First-principles data

We ran PBEsol0 on LiSeO3F in C2/m (on the lattice of LiSO3F) and found that its calculated bandgap is 6.60 eV. We ran HSE06 on Ca5B3O9F in Cm (+1.5% [010] uniaxial strain, lateral dimensions fixed) and found that its calculated bandgap is 5.99 eV. We ran HSE03 on MoSi2-type Ti2Pd in I4/mmm and found that its calculated bandgap is 0.00 eV. We ran HISS on ordered Ti1.5Hf0.5In in P4/mmm and found that its calculated bandgap is 0.00 eV. When thortveitite (scandium disilicate) in C2/m is calculated with GW (G0W0@HSE06), the calculated bandgap is 7.89 eV. When PbSnRh10 in C2/m (ε_[100] = -1%, uniaxial) is calculated with HSE06, the calculated bandgap is 0.00 eV. When AlB4N5 in Imm2 (biaxial ε∥ = +1%, (001) plane) is calculated with HSEsol, the calculated bandgap is 4.48 eV. We ran v2-sregTM on InGa2AlSb4 in P-42m (+2% biaxial strain in the (001) plane, other dimensions held) (remark: doubtful: the gap is so narrow that the bands may be crossed or inverted) and found that its calculated bandgap is 0.14 eV. We ran v2-sregTM on SnPtCa in P4/nmm and found that its calculated bandgap is 0.00 eV. When zinc-blende magnesium telluride (ε_[001] = -3.6%, uniaxial) is calculated with HSE06, the calculated bandgap is 3.19 eV. When unstrained MgTe (F-43m) is measured, the band gap is 3.5 eV (quoted in the Experimental column of Table 1). We ran r2SCAN0 on ordered Si0.5Sn0.5 in Pmma (pressurized to 4 GPa) and found that its calculated bandgap is 0.99 eV. We ran HSE12s on cinnabar-type mercuric oxide and found that its calculated bandgap is 2.65 eV. As measured, HgO (Pnma) has a band gap of 2.2 eV. When B2 CuPd in Pm-3m (pressurized to 16 GPa) is calculated with MS-B86bl, the calculated bandgap is 0.00 eV. As measured, CuPd (Pm-3m) at ambient pressure has a band gap of 0 eV (metallic, no gap). We ran r2SCAN on Co4NbSc in F-43m ((110) biaxial strain, ε∥ = +2%, ε⊥ = 0) and found that its calculated bandgap is 0.00 eV. We ran HSE06 on Hf2SnPtSe8 in P3m1 and found that its calculated bandgap is 0.69 eV. We ran SCAN on 1T-palladium diselenide (+2% [0001] uniaxial strain, lateral dimensions fixed) and found that its calculated bandgap is 0.00 eV. When unstrained PdSe2 (distorted pyrite-type orthorhombic, Pbca) is measured, the band gap is 0.4 eV. We ran HSE06 on Ba2CaSb2 in P-3m1 and found that its calculated bandgap is 0.67 eV. When Al4Ca2SeS7 in Pm is calculated with HISS, the calculated bandgap is 5.11 eV. When sphalerite zinc selenide is calculated with SCAN0, the calculated bandgap is 3.36 eV. Experimentally, it has a band gap of 2.7 eV (zincblende, 298 K). We ran r2SCAN+SOC on NiCuBa2Ge6 in Amm2 (pressurized to 2 GPa) and found that its calculated bandgap is 0.00 eV. When GaCd2CuTe4 in I-42m is calculated with r2SCAN0, the calculated bandgap is 2.10 eV. When ZnBeSeTe in Pmm2 (ε_[001] = +0.5%, uniaxial) is calculated with DD-r2SCANH, the calculated bandgap is 2.62 eV. We ran optB86b-vdW on tantalum arsenide (TaAs) in P-62m and found that its calculated bandgap is 0.00 eV. When La3BiO3 in C2/m is calculated with r2SCAN+D3(BJ)-ATM, the calculated bandgap is 0.83 eV. We ran HSE06 on Cs2KRhH6 in Fm-3m and found that its calculated bandgap is 4.09 eV. We ran HSE06 on orthorhombic perovskite potassium niobate and found that its calculated bandgap is 3.32 eV. We ran B3PW91 on ordered Hg0.5Mg0.5Se in Pmc21 and found that its calculated bandgap is 1.90 eV. When Ba4SeTe3 in Pmmm (at 4.5 GPa) is calculated with r2SCAN, the calculated bandgap is 1.79 eV. When LuFCl2 in C2/c (at 16 GPa) is calculated with r2SCAN, the calculated bandgap is 5.29 eV. When LuPd2Ga2 in I4/mmm (on the lattice of LuPd2Si2) is calculated with HSE06, the calculated bandgap is 0.00 eV. We ran r2SCAN on CoSi2Al6 in P-62m and found that its calculated bandgap is 0.00 eV. We ran HSE12 on PtSn3S7Se in R3m and found that its calculated bandgap is 1.90 eV.